Calculated properties

When Al$_3$P$_2$As in Imm2 is calculated with DFT-PBEsol, the calculated smallest direct gap is 1.457 eV.
We ran DFT-PBEsol on Nb$_2$InScO$_8$ in P2 ([001]–[010] shear strain: +1.5%) and found that its energy relative to the unstrained cell is 0.554 meV/atom and its shear stress is 0.927 GPa.
When B2NP in P-6m2 (at 3 GPa) is calculated with r2SCAN+rVV10, the change in volume is -7.768 %.
We ran MACE-MPA-0 (machine-learned potential) on rock-salt CsBr in Fm-3m (-3% biaxial strain in the (001) plane) and found that its lowest optical phonon at the zone centre (negative if imaginary) is 63.10 cm⁻¹.
When Pd$_2$RhIr in C2/m (under uniaxial strain of -1% in the [001] direction) is calculated with DFT-PBEsol, the longest distance from Pd to its first shell of neighbours is 2.725 Å and the mean transverse strain is 0.317 %.
When ZrHf$_2$Se$_6$ in P-3m1 (+1.2% (0001) biaxial strain) is calculated with PBE+D3(BJ), the strain normal to the (0001) plane is -0.467 %.
We ran PET-OMAD-S (machine-learned potential) on SnSc$_6$B$_2$Sb in P4/mmm and found that its lowest optical phonon at the zone centre (negative if imaginary) is 91.04 cm⁻¹.
We ran DFT-PBE on PdPtCoMn in Pmm2 (under uniaxial strain of -1.5% in the [100] direction) and found that its net moment is 0.00 μB per atom.
When SnSi$_3$ in C2/m is calculated with GFN1-xTB (tight binding), the volume is 24.1 Å³ per atom.
When Nb$_2$BiLiO$_6$ in P4/mmm is calculated with DFT-HSE06, the calculated band gap is 0.00 eV.
When rock-salt vanadium monocarbide (+1% (001) biaxial strain) is calculated with DFT-PBEsol, the volume is 8.9 Å³ per atom. When unstrained VC (Fm-3m) is measured, the volume is 9.14 Å³/atom (diffraction).
When ZrNbMo2Si4 in Pmmm is calculated with DFT-PBEsol, the volume is 15.3 Å³ per atom.